{"compound": "MoTiN2", "space_group": "P4/mmm", "method": "PBEsol", "Debye temperature ΘD from the average sound velocity [K]": 670.8}
{"compound": "zinc-blende InBi", "method": "LDA", "Debye temperature ΘD from the average sound velocity [K]": 147.7, "observed": "InBi (P4/nmm): Debye temperature 120 K (single crystal, calorimetric, adiabatic heat-pulse calorimetry)"}
{"compound": "wurtzite HgTe", "system": "with the lattice vectors of CdTe", "method": "PBEsol+D3(BJ)", "Debye temperature ΘD from the average sound velocity [K]": 130.4, "observed": "unstrained HgTe (sphalerite, F-43m): Debye temperature 141 K"}
{"compound": "ZrHfN2 (zirconium hafnium nitride)", "space_group": "P4/mmm", "system": "with the lattice vectors of ZrTiN2", "method": "PBE", "Debye temperature ΘD from the average sound velocity [K]": 608.5}
{"compound": "NaLaTi2O6", "space_group": "Fm-3m", "method": "MACE-MPA-0 (machine-learned potential)", "Debye temperature ΘD from the average sound velocity [K]": 661.7}
{"compound": "In5GaAl2As6Sb2", "space_group": "Pm", "method": "PET-MAD-S 1.6 (machine-learned potential)", "Debye temperature ΘD from the average sound velocity [K]": 252.8}
{"compound": "fcc Ni", "method": "PBE", "Debye temperature ΘD from the average sound velocity [K]": 483.4, "observed": "Debye temperature 450 K (calorimetric, low-temperature limit)"}
{"compound": "Sn2GeSi", "space_group": "P-4m2", "method": "LDA", "Debye temperature ΘD from the average sound velocity [K]": 308.1}
{"compound": "ω-Zr", "space_group": "P6/mmm", "method": "PBEsol", "Debye temperature ΘD from the average sound velocity [K]": 306.2, "observed": "Debye temperature 306.1 K (polycrystal, from elastic constants, from ultrasonic speeds at about 7-11 GPa)"}
{"compound": "SnSi3C2Ge2", "space_group": "Cmm2", "method": "GFN1-xTB (tight binding)", "Debye temperature ΘD from the average sound velocity [K]": 416.3}
{"compound": "Hf3Co4Ni2Si6 (hafnium cobalt nickel silicide)", "space_group": "Fmmm", "method": "PET-OMat-S (machine-learned potential)", "Debye temperature ΘD from the average sound velocity [K]": 442.7}
{"compound": "In3P2As", "space_group": "Imm2", "method": "MACE-MPA-0 (machine-learned potential)", "Debye temperature ΘD from the average sound velocity [K]": 256.7}
{"compound": "Li4CaSe2I2", "space_group": "P4/mmm", "method": "PBE+D3", "Debye temperature ΘD from the average sound velocity [K]": 210.1}
{"compound": "L12 PtNi3", "method": "PBE", "Debye temperature ΘD from the average sound velocity [K]": 387.7}
{"compound": "Y2ScAlO6 (yttrium scandium aluminum oxide)", "space_group": "P-6m2", "method": "PBEsol", "Debye temperature ΘD from the average sound velocity [K]": 586.1}
{"compound": "RbHSO4", "space_group": "P21/c", "method": "PBEsol", "Debye temperature ΘD from the average sound velocity [K]": 212.7}
{"compound": "AlAg", "space_group": "R-3m", "method": "EAM (force field)", "remark": "doubtful: it relaxed to a cell whose proportions differ from the given one's by over 8%", "Debye temperature ΘD from the average sound velocity [K]": 284.9}
{"compound": "chalcopyrite MgSiAs2", "space_group": "I-42d", "method": "PBEsol", "Debye temperature ΘD from the average sound velocity [K]": 319.5}
{"compound": "intermetallic CoSn", "space_group": "Pm-3m", "method": "PBEsol", "Debye temperature ΘD from the average sound velocity [K]": 183.7}
{"compound": "HfTaSi2 (hafnium tantalum silicide)", "space_group": "P4/mmm", "method": "PBEsol", "Debye temperature ΘD from the average sound velocity [K]": 315.9}
{"compound": "Hf3TiN4 (hafnium titanium nitride)", "space_group": "Cmmm", "method": "r2SCAN+D3(BJ)-ATM", "Debye temperature ΘD from the average sound velocity [K]": 564.8}
{"compound": "α-GaN", "method": "LDA", "Debye temperature ΘD from the average sound velocity [K]": 624.9, "observed": "Debye temperature 600 K (wurtzite)"}
{"compound": "cubic GeSe", "method": "rev-vdW-DF2", "Debye temperature ΘD from the average sound velocity [K]": 330.7}
{"compound": "InGa3Al2Sb6", "space_group": "Cm", "method": "PET-MAD-S 1.6 (machine-learned potential)", "Debye temperature ΘD from the average sound velocity [K]": 247.4}